| compound | space group | system | functional | remark | result | observed |
|---|---|---|---|---|---|---|
| Rb2S | Fm-3m, cubic | on the lattice of K2S | r2SCAN meta-GGA | - | calculated smallest valence-to-conduction band gap at the same k-point 3.249 eV | - |
| Au2ZnSiTe4 | I-4, tetragonal | - | r2SCAN meta-GGA | - | calculated smallest valence-to-conduction band gap at the same k-point 0.157 eV | - |
| ordered Sc0.75Al0.25N | Pm-3m, cubic | at 4 GPa | LC-ωPBE | - | calculated smallest valence-to-conduction band gap at the same k-point 6.292 eV | - |
| monoclinic Cu2SiS3 | Cc, monoclinic | +3.6% uniaxial strain along [001] | PBE0 | - | calculated smallest valence-to-conduction band gap at the same k-point 2.914 eV; energy relative to the unstrained structure 7.337 meV atom⁻¹; uniaxial stress σ (positive in tension) 3.698 GPa | unstrained Cu2SiS3 (Cc): band gap = 2.56 eV (powder) |
| NaBiTe2 | R3m | on the lattice of InBiTe2 | RS-DDH+SOC | - | calculated smallest valence-to-conduction band gap at the same k-point 0.909 eV | - |
| La3BiO3 | C2/m, monoclinic | - | r2SCAN meta-GGA | - | calculated smallest valence-to-conduction band gap at the same k-point 0.987 eV | - |
| ordered SrS0.25Se0.75 | Cmmm, orthorhombic | - | WC | - | calculated smallest valence-to-conduction band gap at the same k-point 2.151 eV | - |
| BaSe | Fm-3m, cubic | on the lattice of PbSe | SCAN | - | calculated smallest valence-to-conduction band gap at the same k-point 1.764 eV | unstrained BaSe (NaCl type, Fm-3m): smallest direct gap = 3.66 eV (single crystal, 2 K, direct gap at X point) |
| InSbTe3 | R3m, rhombohedral | - | r2SCAN+D4 | - | calculated smallest valence-to-conduction band gap at the same k-point 0.790 eV | - |
| CaMgPH | R-3m | +2% biaxial strain in the (11-20) plane, other dimensions held | DFT (PBEsol) | - | calculated smallest valence-to-conduction band gap at the same k-point 2.208 eV | - |
| ordered Hg0.75Zn0.25S0.75Te0.25 | R3m, rhombohedral | - | HISS | - | calculated smallest valence-to-conduction band gap at the same k-point 1.084 eV; hole conductivity effective mass (directional harmonic mean) 0.240 m_e | - |
| ordered Mg0.4Zn0.6O | I4/mmm, tetragonal | - | HSE06 hybrid DFT | - | calculated smallest valence-to-conduction band gap at the same k-point 4.549 eV | Mg0.4Zn0.6O (alloy, wurtzite, P63mc): optical gap = 4.35 eV (film, 298 K, direct-gap plot, excitonic edge, barrier layer, optical transmittance) |
| Mg2ZnO3 | P-6m2 | +1% biaxial strain in the (0001) plane | M06 | - | calculated smallest valence-to-conduction band gap at the same k-point 4.944 eV | - |
| CaTe | P63/mmc, hexagonal | at 1.5 GPa, started as wurtzite | HSE06 hybrid DFT | - | calculated smallest valence-to-conduction band gap at the same k-point 3.202 eV | - |
| In6AsSb5 | Pmm2, orthorhombic | on the lattice of Ga6AsSb5 | HSE06 hybrid DFT | - | calculated smallest valence-to-conduction band gap at the same k-point 1.091 eV | - |
| InAlSe3 | Cc, monoclinic | - | rMS-RPBEl | - | calculated smallest valence-to-conduction band gap at the same k-point 1.587 eV | - |
| PbCl4 | C2/c | - | PBEsol+D3(BJ) | - | calculated smallest valence-to-conduction band gap at the same k-point 1.110 eV | - |
| BiSbO3 | Pna21 | +3% uniaxial strain along [100], other dimensions held | PBE0-1/3 | - | calculated smallest valence-to-conduction band gap at the same k-point 4.631 eV | - |
| cinnabar CdTe | P3121, trigonal | -1.2% biaxial strain in the (10-10) plane | DFT (PBEsol) | doubtful: the gap is so narrow that the bands may be crossed or inverted | calculated smallest valence-to-conduction band gap at the same k-point 0.122 eV | unstrained CdTe (F-43m): band gap = 1.56 eV (bulk) |
| Cd2Mg2S3Se | Pmm2 | at 3 GPa | HSE06 hybrid DFT | - | calculated smallest valence-to-conduction band gap at the same k-point 2.986 eV | - |
| AgBiF4 | I41/amd, tetragonal | - | MGGAC | - | calculated smallest valence-to-conduction band gap at the same k-point 3.612 eV | - |
| ordered GaP0.5As0.375Sb0.125 | P3m1, trigonal | - | HISS+SOC | - | calculated smallest valence-to-conduction band gap at the same k-point 0.480 eV; hole conductivity effective mass (directional harmonic mean) 0.210 m_e | - |
| Na2LaYSe4 | P2/m | - | HSE06 hybrid DFT | - | calculated smallest valence-to-conduction band gap at the same k-point 2.841 eV | - |
| Cu2ZnSnS4 | I-42m | +0.75% uniaxial strain along [100] | HSE06 hybrid DFT | - | calculated smallest valence-to-conduction band gap at the same k-point 1.242 eV; energy relative to the unstrained structure 0.165 meV atom⁻¹; uniaxial stress σ (positive in tension) 0.381 GPa | - |